SrTiO3 (P4mm) by MACE-MPA-0 (machine-learned potential) → E − E(R3m) 0.53 meV/atom
Pb₂SnCd₂Se₅ (R3m) by DFT-PBEsol (remark: doubtful: the gap is so narrow that the bands may be inverted) → electron effective mass m* 0.17 m_0
NaCl-type InTe by DFT-PBE → lattice parameter a 6.264 Å, ρ 6.551 g/cc, average distance from each atom to its closest neighbor 3.132 Å; vs expt.: a = 6.18 Å (cubic rocksalt, 300 K, powder X-ray diffraction); InTe (tetragonal, I4/mcm): density 6.29 g/cm³
NiIn₄ (Ccce), biaxially strained by +1% in the (001) plane by DFT-PBEsol → mean density of states in a window of roughly ±0.4 eV centred on EF 0.475 states/eV per atom, strain-induced change in total energy 1.818 meV/atom, average of the two in-plane principal stresses (tension taken as positive) 1.347 GPa
Al6PAs2Sb3 (P3m1), +0.75% biaxial strain in the (0001) plane by DFT (LDA) (remark: doubtful) → electron effective mass m* 0.23 m_0
MgCdZn₃O₅ (R3m), biaxially strained by +1.5% in the (101̄0) plane by DFT-PBE → lattice parameter a 3.298 Å, c-axis length 41.96 Å, ρ 5.127 g/cc, average distance from each atom to its closest neighbor 2.022 Å, min. Cd–1NN distance 2.188 Å, largest Cd–ligand distance in the first coordination shell 2.249 Å
Sr₂H₂ClBr (P4mm), P = 4 GPa by DFT-PBEsol (remark: without LO-TO splitting) → highest phonon wavenumber at q = 0 (without LO–TO splitting) 999 cm^-1
ZnCdTe2 (P-4m2) by DFT-PBEsol → ρ 5.854 g/cc, average distance from each atom to its closest neighbor 2.678 Å, lattice parameter a 4.415 Å, c-axis length 6.302 Å, average distance from the Cd site to its 4 nearest neighbors 2.785 Å
GeSi₂ (C2/m), uniaxially strained by +1.5% along [100] by SevenNet-l3i5 (machine-learned potential) → strain-induced change in total energy 1.594 meV/atom, uniaxial stress (+ tensile, − compressive) 1.591 GPa
ZnSnO2 (P4mm), at 2 GPa by DFT-PBE → theoretical energy band gap 1.23 eV
Fe₄SeTe₃ (P6̄m2) by PET-OMat-S (machine-learned potential) → Voigt–Reuss–Hill shear modulus 22.23 GPa, Hill Young's modulus EH 53.66 GPa, C11 72.79 GPa, C12 26.67 GPa, C13 4.93 GPa, C33 61.39 GPa
Cu₂GeP₂Cl₂ (Fmm2) by DFT-PBE → mean density of states in a window of roughly ±0.2 eV centred on EF 0.370 states/eV per atom
CoMnFeS₄ (Imma) by DFT-PBE (remark: not the ground state) → mean density of states in a window of roughly ±0.4 eV centred on EF 0.814 states/eV per atom, DOS spin polarization near EF -37.96 %, largest single-site spin moment (m_max) 2.776 Bohr magnetons
sinoite (Si₂N₂O) by RPBE → theoretical energy band gap 4.95 eV
ScCu₂GaO₄ (P312) by DFT-PBEsol → harmonic mean of the directional hole effective masses 2.869 m_0
HgZnTe₂ (R3m) by PBE+D3(BJ) (remark: doubtful) → Voigt–Reuss–Hill shear modulus 15.89 GPa, Hill Young's modulus EH 42.60 GPa, C11 67.18 GPa, C12 33.35 GPa, C13 29.78 GPa, C33 79.99 GPa
MgCdZn₂O₄ (P3m1) by SevenNet-l3i5 (machine-learned potential) → lowest zone-centre optic mode frequency (negative when imaginary) 50.11 cm^-1
spinel CdCr₂S₄ (Fd3̄m) by LDA (VWN) → largest single-site spin moment (m_max) 2.818 Bohr magnetons; vs expt.: ordered moment 3 μB (normal cubic spinel, single crystal, for Cr, 2 K, SQUID magnetometry)
HfZr5Ti4Si6 (Amm2), +1% biaxial strain in the (001) plane by PET-OMAD-S (machine-learned potential) → strain-induced change in total energy 2.481 meV/atom, average of the two in-plane principal stresses (tension taken as positive) 2.299 GPa
SnSiO₄ (I4̄), biaxially strained by +0.5% in the (110) plane by PET-OMAD-S (machine-learned potential) → volume 17.9 Å3/atom
AuAg3Sn4 (C2/m) by revTPSS → theoretical energy band gap 0.00 eV
Mn₃FeF₈ (P4̄) by DFT-r2SCAN → net spin moment 0.00 μB/atom
Sb₂I₂F₁₁ (C2) by r2SCAN+D3(BJ) → heat of formation -2.17 eV atom⁻¹
Hf₄CN₃ (C2/m), C2/m-type order, 42% pairs of dissimilar atoms by PET-OMAD-S (machine-learned potential) → energy difference ΔE with respect to the C2/m arrangement having 46% dissimilar-atom pairs 4.817 meV/atom
Li₅BiO (F4̄3m) by HSE06@PBE → theoretical energy band gap 0.72 eV
InGa₅P₆ (Cm) by HSE06@PBE → theoretical direct gap Eg,dir 2.148 eV
YbMn2SbBi (P3m1) by DFT-PBEsol (remark: 4f moments left out) → net spin moment 0.00 μB/atom
SrTi₂B₂O₇ (R32), uniaxially strained by +1.5% along [112̄0] by DFT-PBEsol → net spin moment 0.17 μB/atom
Si₂CSn (R3m), P = 4 GPa by rev-vdW-DF2 → lattice parameter a 3.050 Å, c-axis length 24.00 Å, ρ 4.815 g/cc, average distance from each atom to its closest neighbor 2.085 Å, min. Si–1NN distance 1.865 Å, largest Si–ligand distance in the first coordination shell 1.905 Å
PbHfO₃ (Imma) by DFT-PBE → volume 14.1 Å3/atom; vs expt.: PbHfO3 (Pbam): volume 14.10 Å³/atom (100 K, diffraction)
Ge₂BiAsTe₅ (P3m1), P3m1-type order, 30% pairs of dissimilar atoms by MACE-MPA-0 (machine-learned potential) (remark: doubtful: it includes the strain energy of another functional's geometry) → heat of formation -0.12 eV atom⁻¹
B1 NaBr by DFT-r2SCAN → ρ 3.273 g/cc, average distance from each atom to its closest neighbor 2.966 Å, lattice parameter a 5.933 Å, average distance from the Na site to its 6 nearest neighbors 2.966 Å; vs expt.: density 3.2 g/cm³ (single crystal, 293 K), a = 5.97 Å (298 K)